Calculations on a (001)-oriented LuGaO3 surface (No. 12) (11.9 Å thick) with PBE+D3(BJ) yield a calculated band gap of 1.68 eV. With DFT-PBEsol, we obtain for neutral As_{P} (site 3 of 3) in a sheet of AsP (36 atoms/cell) an EA of 4.02 eV. Calculations on gahnite (ZnAl2O4) with SevenNet-0 (machine-learned potential) yield a V/N of 9.8 Å³/atom. In experiments on it, the volume is 9.44 Å³/atom (diffraction). With PBE+D3(BJ), we obtain for B1 KF a V/N of 19.1 Å³/atom. Experimentally, it has a volume of 19.11 Å³/atom (diffraction). Calculations on Fe_{Mo} in a sheet of MoS2 (x_Fe = 14.3%) with DFT (LDA) yield a distance between the outermost atomic planes of 3.149 Å, an average distance from the impurity site to the 6 nearest atoms of 2.239 Å and a change in the in-plane area per atom of -0.538 %. With SevenNet-l3i5 (machine-learned potential), we obtain for Mg3Cd3S3Te2Se (P31m) a V/N of 28.7 Å³/atom. Calculations on Al substituting for Si (site 1 of 2) in 4H-SiC (P63mc) (1 in 16) with PBE+D3 (remark: doubtful: it includes the strain energy of another functional's geometry) yield an energy of substitution of 1.67 eV. Calculations on Mg2Zr3O8 (P63mc) with DFT-PBE yield a calculated largest E_g near the Fermi energy of 4.063 eV and a calculated HOMO-LUMO energy gap ΔE_HL of 4.063 eV.